TaNbPt4Al10 (Cmmm); r²SCAN; V/N: 15.2 Å3/atom
CaYNi2As2 (P63/mmc), neutral Y-on-Ca antisite, 36-atom cell; HSE; electronic DOS in a window of about ±0.4 eV centered on the Fermi energy: 0.254 states/eV per atom
RbVBr3, (10-10) film, about 13 Å thick, with Cs for the outermost Rb; GGA-PBEsol; max. atomic spin moment m_s: 2.589 Bohr magnetons
tetragonal Ag4SiO4 (P42/n); HSE; V/N: 15.2 Å3/atom; vs experiment: volume 14.75 Å³/atom (diffraction)
BaSr2Fe2Si4O14 (C2); GGA-PBEsol; net spin moment: 0.35 μB per atom
GeSi2 (P63/mmc), neutral Ge interstitial, 36-atom cell; r²SCAN; largest displacement magnitude among host-lattice atoms: 1.377 Å
tetragonal TaV5Si2 (P-4m2); r²SCAN; theoretical band-gap energy: 0.00 eV
tetragonal TaNbRu4Rh2 (P4/mmm), tungsten on the niobium site (W_Nb), substitution level 1/4; HSE; electronic DOS in a window of about ±0.4 eV centered on the Fermi energy: 0.707 states/eV per atom
orthorhombic Co5Ni2Ga (Amm2), silicon on the gallium site (Si_Ga), substitution level 1/4; PET-OMat-S (machine-learned potential); substitution energy E_sub: -0.72 eV
cubic IrRhCuSi (F-43m), neutral vacant iridium site (Va_Ir), supercell of 32 atoms; r²SCAN; avg. 1NN radial relaxation around the defect (+ outward, − inward): -0.120 Å; largest displacement magnitude among host-lattice atoms: 0.261 Å
orthorhombic Ba3SrO4 (Amm2); AM05; V/N: 25.8 Å3/atom
tetragonal V5S4 (I4/m), sodium on the vanadium site (Na_V) (7-fold site), substitution level 1/15; BEEF-vdW (remark: doubtful: the average over energy may be far from the value at the Fermi level itself, and can even change the other way); electronic DOS in a window of about ±0.4 eV centered on the Fermi energy: 0.647 states/eV per atom
Cd5Se4Te (I-4), (100) surface, 4.9 Å film; PET-OMat-S (machine-learned potential); surface energy γ: 0.39 J m⁻²
monoclinic VPtSe3Te (Pm), isolated sheet, 2-layer; optB86b-vdW (remark: doubtful); electron work function: 5.11 eV
monoclinic Hf6C3N2O (C2/m), (100) surface, 20.5 Å thick film; MS-B86bl; electronic DOS in a window of about ±0.2 eV centered on the Fermi energy: 0.244 states/eV per atom
tetragonal Y2PdGa7 (P4mm), neutral hydrogen interstitial (H_i), supercell of 30 atoms; r²SCAN; electronic DOS in a window of about ±0.4 eV centered on the Fermi energy: 0.264 states/eV per atom
orthorhombic K2V2HF3Cl4 (Fmmm); N12; electronic DOS in a window of about ±0.4 eV centered on the Fermi energy: 0.465 states/eV per atom; near-E_F spin polarization: 99.99 %; max. atomic spin moment m_s: 1.817 Bohr magnetons
orthorhombic Sc2Fe4SiGeC2 (Amm2); SevenNet-l3i5 (machine-learned potential); K_0: 147 GPa
rhombohedral Ta3WC3 (R3m); GGA-PBEsol (remark: without LO-TO splitting); highest Γ-point phonon frequency: 704 1/cm
rhombohedral TiNiAl5 (R3m), hafnium on the titanium site (Hf_Ti), substitution level 1/4; GGA-PBEsol; electronic DOS in a window of about ±0.4 eV centered on the Fermi energy: 0.525 states/eV per atom
PtTa2S6 (C2/m), As substituting for S (site 1 of 3), 1 in 18; r²SCAN+D3(BJ); electronic DOS in a window of about ±0.4 eV centered on the Fermi energy: 0.134 states/eV per atom
monoclinic Al5P3As2 (C2); GGA-PBEsol; formation energy per atom: -0.52 eV per atom
orthorhombic NbCoAl (Pnma); GGA-PBEsol; V/N: 14.1 Å3/atom
triclinic RuCo3NiAg3 (P1); HSE; theoretical band-gap energy: 0.00 eV
trigonal La3Te2S (P-3m1), neutral vacant sulfur site (Va_S), 24-site supercell, all Δμ = 0 relative to the elemental phases; PET-OMat-S (machine-learned potential); defect formation energy: 4.74 eV
Ca2CuGa3Al4 (C222); r²SCAN+SOC; electronic DOS in a window of about ±0.4 eV centered on the Fermi energy: 0.249 states/eV per atom
hexagonal V2WB6 (P6/mmm), (10-10) surface, 9.0 Å thick film; GGA-PBEsol; surface energy γ: 2.93 J m⁻²
monoclinic Ru2Si (C2/m), (001) surface, 5.4 Å thick film; HSE; electronic DOS in a window of about ±0.2 eV centered on the Fermi energy: 0.513 states/eV per atom
tetragonal RuB (I41md), (110) surface, 7.0 Å thick film; r²SCAN; electron work function: 4.25 eV
orthorhombic ZrTi3Ge2 (Fmm2); HSE; V/N: 17.1 Å3/atom
stannite Cu2ZnGeSe4 (I-42m), Ir substituting for Cu, 1 in 8; LDA (remark: doubtful: the moment doesn't fit the electron count, so bands are partly filled on this k-mesh); net spin magnetization integrated over the cell: 0.773 Bohr magnetons; max. atomic spin moment m_s: 0.328 Bohr magnetons
Y2VO5 (C2/c), Cr substituting for V, 1 in 4; HISS; theoretical max. energy gap near E_F: 3.973 eV; theoretical energy gap between occupied and unoccupied states: 3.973 eV; net spin magnetization integrated over the cell: 5 Bohr magnetons; max. atomic spin moment m_s: 1.641 Bohr magnetons